Simulation summary

Ti2Au2C in R-3m was studied in DFT-r2SCAN, where its volume equals 14.7 Å³/atom.
AgCu7 in P4/mmm was studied in DFT-r2SCAN, where its volume equals 12.2 Å³/atom.
orthorhombic ZrV2Mn in Immm, no. 71 was studied in DFT-HSE06, where its volume equals 14.5 Å³/atom.
orthorhombic PdNiTe in Pnma, no. 62 was studied in DFT-r2SCAN, where its volume equals 16.6 Å³/atom.
Within HSE06+D3, monoclinic AsSeCl in C2/m, no. 12 is found to have a volume of 25.3 Å³/atom.
In the lab, CaPtAl (Pnma) shows a volume of 19.82 Å³/atom (293 K, diffraction). Within DFT-r2SCAN, hexagonal CaPtAl in P-62m, no. 189 is found to have a volume of 19.7 Å³/atom.
tetragonal Co2CrS4 in P-42m, no. 111 was studied in optPBE-vdW, where its volume equals 19.5 Å³/atom.
In the lab, KO3I (P1) shows a volume of 17.76 Å³/atom (diffraction). Within DFT-PBEsol, KO3I in P21/m is found to have a volume of 18.9 Å³/atom.
Within DFT-r2SCAN, orthorhombic Ni5Al3 in Cmmm, no. 65 is found to have a volume of 11.3 Å³/atom.
Within DFT-r2SCAN, monoclinic LiTlZnSe2 in C2/m, no. 12 is found to have a volume of 24.1 Å³/atom.
Within DFT-r2SCAN, tetragonal ordered Ta0.2Nb0.8 in I4/m, no. 87 is found to have a volume of 18.0 Å³/atom.
Within DFT-PBEsol, trigonal ScAg2InO4 in P-3m1, no. 164 is found to have a volume of 14.1 Å³/atom.
Within DFT-PBEsol, orthorhombic CuBSe2 in Pna21, no. 33 is found to have a volume of 16.6 Å³/atom.
tetragonal GeSiC in I-4m2, no. 119 was studied in PET-OMat-S (machine-learned potential), where its volume equals 14.2 Å³/atom.
monoclinic CsK2Au3C6 in C2/m, no. 12 was studied in GAM, where its volume equals 27.0 Å³/atom.
orthorhombic ordered Ta0.25Nb0.75S2 in Immm, no. 71 was studied in HISS (remark: doubtful: the cells may differ in a second way, such as a distortion that only some of them made, so their differences needn't come from the stated change), where its volume equals 20.2 Å³/atom.